crystal & space group & system & theory & remark & result & experiment \\
\hline
Fe$_3$RuC$_4$ & R3, No. 146 & -2.25% biaxial strain in the (11-20) plane & DFT-LDA & - & computed E$_g$^dir 0.403 eV & - \\
tetragonal LaOF & - & - & SevenNet-0 (machine-learned potential) & - & ΔH$_f$ -3.9 eV atom⁻¹ & LaOF (R-3m): formation enthalpy -1211 kJ/mol (powder, 298 K, oxide melt drop solution calorimetry) \\
TaBiBa$_2$O$_6$ & C2/m, No. 12 & - & PBE0@PBE & - & computed E$_g$^dir 4.326 eV & TaBiBa2O6 (R-3): band gap 3.2 eV (film, 40 nm, optical absorption) \\
SiS$_2$ & P4$_2$/nmc, No. 137 & on the lattice of GeS2 & PBE+D3(BJ) & - & mean nearest-neighbour (NN) spacing 2.185 angstrom; average nearest-neighbor distance at the 4-coordinate Si site 2.185 angstrom & - \\
Mo$_2$W$_2$Se$_7$Te & Pm, No. 6 & -0.75% biaxial strain in the (100) plane & rev-vdW-DF2 & - & d$_{max}$ from Te to its first coordination shell 2.714 angstrom; perpendicular strain ε$_⊥$ along the (100) normal 0.534 % & - \\
pyrochlore La2Ti2O7 & Fd-3m & - & r2SCAN meta-GGA & - & cell length a 10.43 angstrom; theoretical density 5.685 g/cm^3; mean nearest-neighbour (NN) spacing 2.065 angstrom; smallest first-neighbour distance of lanthanum 2.258 angstrom; d$_{max}$ from La to its first coordination shell 2.258 angstrom & La2Ti2O7 (P21): density 5.6 g/cm³ \\
ordered Sb$_2$Se$_{0.5}$Te$_{2.5}$ & Cm, No. 8 & - & DFT-LDA & - & V/N 30 A^3/atom & - \\
HgZnSnTe$_3$ & Imm2, No. 44 & - & DFT (PBEsol) & - & ΔH$_f$ -0.1 eV atom⁻¹ & - \\
TaSbO$_5$ & I4mm, No. 107 & - & HSE06 hybrid DFT & - & computed E$_g$^dir 3.627 eV & - \\
CsS$_2$O$_6$ & R$\bar{3}$m, No. 166 & - & DFT-LDA & - & hole conductivity effective mass (directional harmonic mean) 0.838 mₑ & - \\
L10 PtFe & P4/mmm, No. 123 & -1% biaxial strain in the (001) plane & DFT (PBE) & - & lowest Γ-point phonon frequency excluding acoustic modes (imaginary reported as negative) 155.0 cm-1 & - \\
orthorhombic BaF$_2$ & - & - & PET-OMAD-S (machine-learned potential) & - & V/N 18 A^3/atom & BaF2 (Fm-3m): volume 19.86 Å³/atom (diffraction) \\
AlGaO$_3$ & R32, No. 155 & +0.5% biaxial strain in the (0001) plane & DFT (PBEsol) & without LO-TO splitting & top zone-centre optical mode 693 cm-1 & - \\
PtNi7Si8 & Cm & - & MACE-MPA-0 (machine-learned potential) & - & bulk modulus 165 GPa & - \\
Cd2Hg2S3Se & P3m1 & - & PET-OMat-S (machine-learned potential) & - & bulk modulus 49 GPa & - \\
beta-AlLi & - & +1% uniaxial strain along [001] & DFT (PBE) & - & density of states within about 0.2 eV of the Fermi energy 0.173 states/eV per atom; mean carrier speed at the Fermi energy 5.684 10⁵ m/s; energy difference ΔE with respect to the unstrained lattice 0.158 meV atom⁻¹; uniaxial stress (tension positive) 0.315 GPa & - \\
antiperovskite La3InN & Pm-3m & -3% biaxial strain in the (001) plane, other dimensions held & MACE-MPA-0 (machine-learned potential) & - & lowest Γ-point phonon frequency excluding acoustic modes (imaginary reported as negative) 37.31 cm-1 & - \\
SrAl4O7 & C2/c & -2.4% uniaxial strain along [100] & DFT (PBEsol) & - & energy difference ΔE with respect to the unstrained lattice 3.346 meV atom⁻¹; uniaxial stress (tension positive) -3.205 GPa & - \\
Ag & Fm$\bar{3}$m, No. 225 & - & DFT-LDA & - & V/N 16 A^3/atom & volume 17.06 Å³/atom (diffraction) \\
Cu$_2$O & Pn$\bar{3}$m, No. 224 & - & DFT (PBE) & without LO-TO splitting & top zone-centre optical mode 609 cm-1 & highest zone-centre phonon 79 meV (Γ4- (Γ15-) mode) \\
layered perovskite Ta$_2$LaRbO$_7$ & - & - & HSE06@PBE & - & computed E$_g$^dir 4.371 eV & - \\
TaHf$_2$S$_5$Se & P3m1, No. 156 & +3% uniaxial strain along [1-100] & PBE+D3(BJ) & - & mean strain normal to the load axis -0.508 % & - \\
Ti$_2$Ni & Fm$\bar{3}$m, No. 225 & - & DFT (PBEsol) & - & density of states within about 0.2 eV of the Fermi energy 1.795 states/eV per atom; mean carrier speed at the Fermi energy 2.177 10⁵ m/s; modulus of rigidity (Hill average) 10.80 GPa; Young's modulus E in the Hill approximation 31.51 GPa; elastic stiffness c11 165.2 GPa; elastic stiffness c12 111.1 GPa & - \\
ilmenite-type TiMgO$_3$ & - & +1% biaxial strain in the (0001) plane & rigid-ion Morse (force field) & - & energy difference ΔE with respect to the unstrained lattice 2.633 meV atom⁻¹; average in-plane stress (tensile positive) 3.907 GPa & - \\
beta-Ti3Au & Pm-3n & +0.8% biaxial strain in the (001) plane & DFT (PBEsol) & - & lowest Γ-point phonon frequency excluding acoustic modes (imaginary reported as negative) 105.0 cm-1 & - \\
CuCoSi$_2$ & Pmc2$_1$, No. 26 & +1% biaxial strain in the (001) plane & r2SCAN meta-GGA & - & density of states within about 0.2 eV of the Fermi energy 0.285 states/eV per atom & - \\
CaI$_2$ & - & freestanding sheet, on the lattice of PbI2 & vdW-DF-cx & - & valence band maximum below the vacuum level 6.6 eV & - \\
VOCl & - & freestanding sheet & r2SCAN+rVV10 & - & electron affinity χ 5.5 eV & - \\
ReY$_3$B$_7$ & Cmcm, No. 63 & -2.4% biaxial strain in the (001) plane & DFT (PBEsol) & - & density of states within about 0.4 eV of the Fermi energy 0.287 states/eV per atom; energy difference ΔE with respect to the unstrained lattice 17.46 meV atom⁻¹; average in-plane stress (tensile positive) -10.19 GPa & - \\
PbFe$_2$SrO$_6$ & P4/mmm, No. 123 & at 8 GPa & DFT-LDA & - & DOS spin polarization near E$_F$ -8.40 %; largest atomic spin magnetic moment 2.278 μ_B & - \\
SnHfPb$_2$O$_6$ & I4mm, No. 107 & at 6 GPa & DFT (PBEsol) & - & computed E$_g$^dir 2.637 eV & - \\
4H-Ge & - & +2% biaxial strain in the (0001) plane, other dimensions held & PW91 & - & energy difference ΔE with respect to the unstrained lattice 8.286 meV atom⁻¹; average in-plane stress (tensile positive) 2.701 GPa & - \\